Simulation summary

ZnAs₂Te [#160]
functional: HSE06+D3(BJ)
volume: 23.7 Å³ per atom

WSb₂ [#58]
functional: LAK
volume: 23.8 Å³ per atom

TaMoNiAl [#216]
functional: LDA
volume: 14.1 Å³ per atom

C [I4/mmm]
functional: LDA
volume: 6.6 Å³ per atom
experimental value: C (Fd-3m): volume 5.67 Å³/atom (283 K, diffraction)

PbLa₃Te₄ [#65]
functional: PET-MAD-S 1.6 (machine-learned potential)
volume: 34.6 Å³ per atom

ordered W₀.₇₅Mo₀.₂₅O₃ [#107], at 3 GPa
functional: HSE06
volume: 13.6 Å³ per atom

Co₄AsP₃Te₄ [#8]
functional: PET-MAD-S 1.6 (machine-learned potential)
volume: 17.4 Å³ per atom

VCu₃ [#194]
functional: r2SCAN
remark: not the ground state
volume: 12.4 Å³ per atom

Ni₃Au₄ [#139], +1.2% axial strain in the [100] direction
functional: PET-OMat-S (machine-learned potential)
volume: 14.8 Å³ per atom

silicon phosphide (SiP) [#58], at 8 GPa
functional: PBEsol
volume: 15.9 Å³ per atom
experimental value: SiP (Cmc21) at ambient pressure: volume 20.64 Å³/atom (293 K, diffraction)

Mn₃Al₂Si [#65]
functional: PBEsol
volume: 12.1 Å³ per atom

C34H20F4O2 [P-1]
functional: r2SCAN+D3(BJ)
volume: 9.7 Å³ per atom
experimental value: volume 10.09 Å³/atom (93 K, diffraction)

Hf5AlC2 [P-6m2]
functional: r2SCAN
remark: doubtful
volume: 17.1 Å³ per atom

MnC₁₈N₅H₁₆O₄ [#2], +1.5% axial strain in the [001] direction
functional: r2SCAN+rVV10
volume: 9.4 Å³ per atom
experimental value: unstrained MnC18N5H16O4 (P-1): volume 9.96 Å³/atom (296 K, diffraction)

MnFe8Ni3 [Pmmm], at 7.5 GPa
functional: SevenNet-l3i5 (machine-learned potential)
volume: 11.0 Å³ per atom

Pb₅CdSe₃Te₃ [#156], biaxially strained by -1.5% in the (11-20) plane
functional: HSE06
volume: 30.3 Å³ per atom

Sr3Sc2O7 [I4/mmm], -0.75% biaxial strain in the (001) plane
functional: SOGGA
volume: 14.1 Å³ per atom

Sn₇S₂Se₂Te₃ [#12], -3% axial strain in the [100] direction
functional: PBEsol
volume: 27.0 Å³ per atom

Ge₂SiN₄ [#122], -1% axial strain in the [001] direction
functional: r2SCAN
volume: 10.7 Å³ per atom

Hf₃Ti₃GeSi₂ [#189]
functional: LDA
volume: 16.5 Å³ per atom

TaWB [#127]
functional: LDA
volume: 12.5 Å³ per atom

LaMoO4 [I41/a]
functional: r2SCAN
volume: 14.2 Å³ per atom

Zr₄PbSiN₂ [#10]
functional: PBEsol
volume: 16.5 Å³ per atom

α-manganese sulfate, biaxially strained by -3.6% in the (001) plane
functional: PET-OMat-S (machine-learned potential)
volume: 12.2 Å³ per atom
experimental value: unstrained MnSO4 (Cmcm): volume 12.09 Å³/atom (diffraction)

InAl₂C [#194]
functional: r2SCAN
volume: 14.7 Å³ per atom

Ag₃In [#139], +1.6% axial strain in the [001] direction
functional: BLYP
volume: 20.7 Å³ per atom
experimental value: unstrained Ag3In (Pm-3m): volume 17.79 Å³/atom (diffraction)

Mg3Cd2BeSe6 [P3m1]
functional: SG4
volume: 25.2 Å³ per atom

LiNbO3-type zinc metatitanate [#161]
functional: r2SCAN
volume: 10.3 Å³ per atom

W₃Si₂ [#127], biaxially strained by -2% in the (001) plane
functional: HSE06
volume: 14.0 Å³ per atom

Hg₂Zn₂STe₃ [#47]
functional: MACE-MPA-0 (machine-learned potential)
volume: 25.8 Å³ per atom

RuPt [Pmma]
functional: BEEF-vdW
volume: 14.9 Å³ per atom

Ti6RhCu [I4/mmm]
functional: PBEsol
volume: 15.3 Å³ per atom